Computed values

PET-MAD-S 1.6 (machine-learned potential) run on lanthanum rhodium silicide (LaRhSi3) (space group I4mm), +2.4% shear strain between [100] and [001] (remark: without LO-TO splitting) finished: highest phonon wavenumber at q = 0 (without LO–TO splitting) = 340 1/cm
HSE06 run on ZB indium monoarsenide finished: theoretical energy band gap = 0.00 eV; vs experimental value: band gap = 0.36 eV
PBEsol run on Al-Cu compound AlCu (space group P4/mmm), -1.5% uniaxial strain along [110] finished: average strain perpendicular to the loading direction = 0.559 %
r²SCAN run on Ag-In-Sn compound Ag2InSn (space group Cmmm), +2% biaxial strain in the (010) plane, other dimensions held finished: theoretical energy band gap = 0.00 eV
MACE-MPA-0 (machine-learned potential) run on Co-Pd-Fe compound Co3PdFe2 (space group P3m1) finished: bulk elastic modulus = 174 GPa
PET-OMat-S (machine-learned potential) run on WMo2 (space group P-3m1), +1.5% uniaxial strain along [0001] (remark: without LO-TO splitting) finished: highest phonon wavenumber at q = 0 (without LO–TO splitting) = 232 1/cm
LDA run on titanium cobalt silicide (TiCoSi4) (space group Amm2) finished: formation energy per atom = -0.38 eV per atom
PET-OMat-S (machine-learned potential) run on Al4SbPAs2 (space group Pm), -1% biaxial strain in the (001) plane finished: strain energy = 2.181 meV/atom, direction-averaged in-plane stress σ_ip (positive for tension) = -1.443 GPa
PBE run on AgCuCl2 (space group P3m1), -1.2% biaxial strain in the (0001) plane finished: V/N = 22.9 Å³ per atom
PBE run on potassium tantalum niobium oxide (K2TaNbO6) (space group P4/mmm), +2% biaxial strain in the (001) plane, other dimensions held finished: theoretical smallest valence-to-conduction band gap at the same k-point = 1.942 eV
PBEsol run on silver lithium manganese oxide (AgLiMn2O4) (space group Pmm2) finished: V/N = 10.7 Å³ per atom
PBEsol run on SnHfSiGeO8 (space group I-4m2) finished: reciprocal of the direction-averaged inverse hole effective mass = 2.384 mₑ
r²SCAN run on CdF2 (cadmium difluoride), ultrathin sheet, +2% biaxial strain in its plane finished: theoretical energy band gap = 4.54 eV
rVV10 run on Ga2TeSe (space group R3m) (remark: doubtful: the gap is so narrow that the bands may be inverted) finished: conduction-band effective mass = 0.17 mₑ
GW (G0W0 from PBE) run on wurtzite gallium mononitride finished: theoretical smallest valence-to-conduction band gap at the same k-point = 2.911 eV; vs experimental value: band gap = 3.4 eV (wurtzite, at Γ)
PBE run on MnSbSe2I (space group C2/m), spins ferromagnetic finished: V/N = 28.0 Å³ per atom; vs experimental value: MnSbSe2I (C2/m): volume = 27.15 Å³/atom (153 K, diffraction)